| compound | space group | case | theory | remark | result | measured |
|---|---|---|---|---|---|---|
| Cs2MoOF5 | I4mm | - | HSE06 | without LO-TO splitting | top optical phonon 990 cm⁻¹ | - |
| hexagonal TaRu3 | P6_3/mmc | - | vdW-DF3-opt1 | - | energy of formation -0.18 eV per atom | - |
| trigonal LaHfNbO6 | P-31c | under biaxial strain of -0.5% in the (0001) plane | HSE12+SOC | - | calculated smallest direct gap 5.893 eV | - |
| cubic YZr3N4 | Pm-3m | - | MACE-MPA-0 (machine-learned potential) | - | energy of formation -1.73 eV per atom | - |
| CaYTiPt2 | I-4m2 | - | PET-OMAD-S (machine-learned potential) | - | elastic constant C44 16.00 GPa; Poisson's ratio (Hill average) 0.408; longitudinal speed of sound in a polycrystal 3.760 km/s; transverse speed of sound in a polycrystal 1.480 km/s; elastic Debye temperature 177.1 K | - |
| SrCaRh2Zn | Imm2 | - | r²SCAN | - | calculated band gap 0.00 eV | - |
| rhombohedral BeHg4SSe4 | R3m | - | PET-OMat-S (machine-learned potential) | - | shear modulus (Hill average) 14.88 GPa; Young's modulus (Hill average) 40.32 GPa; elastic constant C11 62.63 GPa; elastic constant C12 35.54 GPa; elastic constant C13 33.89 GPa; elastic constant C33 90.42 GPa | - |
| monoclinic In5GaAs2Bi4 | C2 | - | LDA | - | calculated band gap 0.00 eV | - |
| 2H-AuAlO2 | P63/mmc | - | HSE12s | - | volume 11.0 Å³ per atom | - |
| Fe2Pd3Ni | C2/m | - | PET-OMat-S (machine-learned potential) | - | volume 12.9 Å³ per atom | - |
| orthorhombic CdHgSTe | Pmm2 | - | PBEsol+D3(BJ) | doubtful: it includes the strain energy of another functional's geometry | energy of formation -0.25 eV per atom | - |
| hexagonal Zr3Ti3Ge2As | P-62m | under biaxial strain of -1% in the (0001) plane | PBEsol | - | density of states within about 0.2 eV of the Fermi level 0.379 states/eV per atom; energy relative to the unstrained cell 2.704 meV/atom; mean in-plane stress, positive in tension -2.269 GPa | - |
| CaCu4In | F-43m | - | vdW-DF-C09 | - | energy of formation -0.19 eV per atom | - |
| monoclinic Ba2SrCaS4 | P2/m | uniaxial strain ∥ [100]: +2.25%, transverse dimensions constant | HSE06 | - | lowest optical phonon at the zone centre (negative if imaginary) 66.92 cm⁻¹ | - |
| orthorhombic Ag2SiSe3 | Imm2 | - | SevenNet-l3i5 (machine-learned potential) | - | bulk modulus 47 GPa | - |
| NaLi3ZrSe4 | P-43m | - | PET-OMat-S+D3(BJ) (machine-learned potential) | without LO-TO splitting | top optical phonon 421 cm⁻¹ | - |
| monoclinic Sr2Mg3CdIn2Sn2 | C2 | - | PET-OMAD-S (machine-learned potential) | - | energy of formation -0.40 eV per atom | - |
| GeBi2Te4 | R-3m | +1.5% uniaxial strain along [1-100] | r²SCAN+rVV10 | without LO-TO splitting | top optical phonon 151 cm⁻¹ | unstrained GeBi2Te4 (R-3m): highest zone-centre phonon = 152 cm⁻¹ (single crystal, 300 K, Raman scattering) |
| rhombohedral SnGe5C2 | R3m | - | r²SCAN | - | volume 18.7 Å³ per atom | - |
| rhombohedral La2GaCoO6 | R-3 | - | r²SCAN | - | volume 11.3 Å³ per atom | - |
| monoclinic Al2SSeTe | Cm | - | mBJ | - | calculated band gap 2.07 eV | - |
| monoclinic Ca6Se3O2 | C2/m | under biaxial strain of -1% in the (001) plane | r²SCAN | - | energy relative to the unstrained cell 1.769 meV/atom; mean in-plane stress, positive in tension -1.259 GPa | - |
| cubic CoNi | Pm-3m | - | TM | - | density of states within about 0.2 eV of the Fermi level 1.479 states/eV per atom; mean Fermi velocity 2.724 10⁵ m/s; spin polarisation near the Fermi level -77.57 %; largest spin moment on one atom 1.799 μB | CoNi (Fm-3m): ordered moment = 1.8 μB (for Co, neutron diffraction) |
| rhombohedral BeMg3S3Se | R3m | - | PBEsol | - | bulk modulus 59 GPa | - |